Simulation summary

Compound & Space group & observed & Functional & Calculated band gap [eV] \\
\hline
Na2PtTeO6 & P-31c & - & HSE06 hybrid DFT & 4.00 \\
NpSCl & Pmmn & - & HSE06 hybrid DFT & 2.86 \\
LaPdCu$_{2}$Ga$_{2}$ & Cmmm & - & r2SCAN meta-GGA & 0.00 \\
C$_{13}$H$_{9}$Cl$_{2}$N$_{5}$OS$_{2}$ & P-1 & - & r2SCAN+rVV10 & 2.98 \\
SrIr$_{3}$Al$_{2}$ & P6/mmm & - & r2SCAN meta-GGA & 0.00 \\
Cs3NpO2Cl4 & C2/c & - & HSE06 hybrid DFT & 4.07 \\
Sr$_{2}$MnMoO$_{6}$ & P1 & - & HSE06 hybrid DFT & 0.96 \\
AgAsS$_{2}$ & P2$_{1}$/c & AgAsS2 (C2/c): band gap = 1.95 eV (powder, diffuse reflectance absorption edge) & r2SCAN+rVV10 & 0.62 \\
gadolinium aluminate & R-3c & GdAlO3 (Pnma): optical gap = 7.08 eV (host exciton energy) & HSE06 hybrid DFT & 6.57 \\
TlAc$_{2}$PaS$_{6}$ & R3 & - & HSE06 hybrid DFT & 2.43 \\
ordered Mg$_{2}$Sn$_{0.5}$Si$_{0.5}$ & P4/mmm & - & HSE06 hybrid DFT & 0.27 \\
C$_{20}$H$_{17}$NO$_{2}$ & P1 & - & HSE06 hybrid DFT & 3.28 \\
C$_{6}$H$_{8}$N$_{4}$O$_{6}$S$_{2}$ & C2/c & - & HSE06 hybrid DFT & 4.82 \\
ScNi$_{6}$Sn$_{6}$ & P6/mmm & - & r2SCAN meta-GGA & 0.00 \\
PdSnP & P21/c & - & HSE06 hybrid DFT & 0.00 \\
LiInAl$_{2}$Cl$_{8}$ & P-3m1 & - & HSE06 hybrid DFT & 5.34 \\